According to GW (G₀W₀@PBE), anatase TiO2 (I41/amd) (+3% shear strain between [110] and [001]) has a calculated band-gap energy of 3.58 eV. As measured, unstrained TiO2 (anatase, I41/amd) has a band gap of 3.2 eV. At the GGA-PBE level, NiCoO2 (C2/m) shows a calculated band-gap energy of 0.00 eV. According to GGA-PBEsol, Al2CuAg (P4mm) (ε_[100] = -3%, uniaxial) has a calculated band-gap energy of 0.00 eV. At the GGA-PBE level, NiCoMn2 (Pmmm) (+2.25% biaxial strain parallel to (100), zero out-of-plane strain) shows a calculated band-gap energy of 0.00 eV. According to HSEsol, an isolated sheet of GeSb2Te4 has a calculated band-gap energy of 0.63 eV. According to GW (G₀W₀@LDA), NaCl-type SrTe has a calculated band-gap energy of 2.87 eV. Measurements on it find a smallest direct gap of 3.6 eV (optical spectroscopy). According to GW (G₀W₀@PBE), ZrMgS3 (P1) has a calculated band-gap energy of 1.49 eV. According to GGA-PBEsol, Pd3CoSi8 (Cmmm) has a calculated band-gap energy of 0.00 eV. At the GW (G₀W₀@PBE) level, InGa2BN4 (Cm) shows a calculated band-gap energy of 2.12 eV. At the HSE level, AlB3N3As (Pmm2) (cell parameters taken from AlB3N3P) shows a calculated band-gap energy of 1.62 eV. At the r²SCAN0 level, AlScLa2O6 (P4/mmm) shows a calculated band-gap energy of 5.47 eV. At the GGA-PBE level, ZrAlCSi (R3m) shows a calculated band-gap energy of 0.00 eV.